Calculations on Rh2Th (space group P63/mmc, hexagonal) (at a pressure of 6 GPa) with PBEsol yield a mean atomic volume of 18 Å3/atom. In the lab, Rh2Th (P63/mmc) at ambient pressure shows a volume of 18.09 Å³/atom (diffraction).

With optB88-vdW, we obtain for rock-salt HfN (space group Fm-3m) a mean atomic volume of 12 Å3/atom. In experiments on HfN (Fm-3m), the volume is 11.53 Å³/atom (diffraction).

With PBEsol, we obtain for Ti3NiLa2O10 (space group I-4m2, tetragonal) ((110)-plane biaxial strain: +3%) a mean atomic volume of 12 Å3/atom.

Calculations on VZr3C4 (space group Pm-3m, cubic) ((110)-plane biaxial strain: +2%) with LDA yield a mean atomic volume of 12 Å3/atom.

With LDA, we obtain for Bi2Pd (space group I4/mmm) (-1.2% uniaxial strain along [110]) a mean atomic volume of 24 Å3/atom. When unstrained Bi2Pd (I4/mmm) is measured, the volume is 24.46 Å³/atom (diffraction).

With PET-OMAD-S (machine-learned potential), we obtain for WNb2TaO8 (space group Cmm2, orthorhombic) a mean atomic volume of 12 Å3/atom.

Calculations on Ti3C2 (space group R3m, rhombohedral) ((0001)-plane biaxial strain: +3%) with LAK yield a mean atomic volume of 13 Å3/atom.

With PET-OMat-S (machine-learned potential), we obtain for ordered Sc0.75In0.25N (space group C2/m, monoclinic) ((001)-plane biaxial strain: +1.5%) a mean atomic volume of 12 Å3/atom.

With PBEsol, we obtain for KS (dipotassium disulfide) (space group P63/mmc, hexagonal) a mean atomic volume of 29 Å3/atom.

With PET-MAD-S 1.6 (machine-learned potential), we obtain for Al3Y2BN6 (space group Cm, monoclinic) a mean atomic volume of 12 Å3/atom.

With PBEsol+U, we obtain for antiperovskite AlTi3N (at a pressure of 1.5 GPa) a mean atomic volume of 14 Å3/atom.

With r2SCAN, we obtain for fcc calcium (space group Fm-3m, cubic) a mean atomic volume of 43 Å3/atom. In experiments on Ca (Fm-3m), the volume is 43.93 Å³/atom (298 K, diffraction).

With PBEsol, we obtain for CoPt2MnB2 (space group Cm, monoclinic) a mean atomic volume of 11 Å3/atom.

Calculations on LaScO3 (lanthanum scandate) (space group C2/m, monoclinic) (at a pressure of 9 GPa) with PBE yield a mean atomic volume of 13 Å3/atom. In experiments on LaScO3 (Pnma) at ambient pressure, the volume is 13.31 Å³/atom (diffraction).

Calculations on SiO2 (silicon dioxide) (space group C2/c, monoclinic) (uniaxial [100] strain of -1.5%) with r2SCAN yield a mean atomic volume of 14 Å3/atom. Experimentally, unstrained SiO2 (P3221) has a volume of 12.55 Å³/atom (diffraction).

Calculations on TiLaO2S (space group P4/mmm, tetragonal) with LDA yield a mean atomic volume of 14 Å3/atom.